Calculated properties

* K<sub>8</sub>SeO<sub>3</sub> (Pm-3m, no. 221): MACE-MPA-0+D3(BJ) (machine-learned potential) frequency of the lowest Γ-point optical mode (negative values denote imaginary frequencies) -43.43 cm⁻¹
* alpha-cristobalite SiO2 (P41212), -1.2% biaxial strain in the (001) plane: GGA-PBE cell volume per atom 15.0 Å³ per atom [measured: unstrained SiO2 (P41212): volume 14.35 Å³/atom (diffraction)]